Computed values

Calculations on CaZrGeO5 in No. 2 with HSEsol yield a volume of 13.0 Å3/atom.
Calculations on AgZnInTe3 in No. 8 with r2SCAN+rVV10 yield a volume of 31.6 Å3/atom.
Calculations on SrYPd2 in No. 11 with r2SCAN+rVV10 yield a volume of 24.3 Å3/atom.
In experiments on SbI3Cl8 (P-1), the volume is 31.29 Å³/atom (diffraction). With r2SCAN+rVV10, we obtain for SbI3Cl8 in No. 2 a volume of 31.1 Å3/atom.